Q: What does GGA-PBEsol give for Na2MnF6 (#162) (antiferromagnetic order between adjacent (11-20) planes)?
A: The magnetic moment per atom is 0.00 μ_B/atom.

Task: estimate the GGA-PBEsol result for La2YMn4Sn4 (#71) (remark: not the ground state).
Answer: magnetic moment per atom 1.26 μ_B/atom

Q: What does GGA-PBEsol give for Ba3SrRh2O9 (#164) (under an applied pressure of 6 GPa)?
A: The magnetic moment per atom is 0.27 μ_B/atom.

Task: estimate the r2SCAN meta-GGA result for CoPt2Cu5 (#139) (same cell size and shape as CoPt2Ni5) (remark: doubtful).
Answer: magnetic moment per atom 0.26 μ_B/atom

Q: What does DFT-LDA give for Fe13Ge3 (#221) (uniaxial [110] strain of +1.5%)?
A: The magnetic moment per atom is 1.63 μ_B/atom.

Experiment gives MnCo2Al (Fm-3m) a saturation moment per atom of 0.99 μB (polycrystal, 5 K, SQUID magnetometry).
Task: estimate the GGA-PBEsol result for MnCo2Al (Fm-3m).
Answer: magnetic moment per atom 1.00 μ_B/atom

Task: estimate the HSE06 hybrid DFT result for CuZn2P2O8 (#2) ((100) biaxial strain, ε∥ = -3.6%, ε⊥ = 0).
Answer: magnetic moment per atom 0.08 μ_B/atom

Q: What does r2SCAN+D3(BJ) give for EuOI (#129)?
A: The magnetic moment per atom is 2.00 μ_B/atom.

Q: What does r2SCAN meta-GGA give for Fe7Ni (I4/mmm)?
A: The magnetic moment per atom is 2.48 μ_B/atom.

Task: estimate the AM05 result for Fe6PtNi2 (#164).
Answer: magnetic moment per atom 1.92 μ_B/atom

Q: What does HSE12s give for Ce2Se2BrCl (#115) (uniaxial [001] strain of +2%)?
A: The magnetic moment per atom is 0.33 μ_B/atom.

Task: estimate the LDA (VWN) result for SrCaFeGeO6 (#216).
Answer: magnetic moment per atom 0.36 μ_B/atom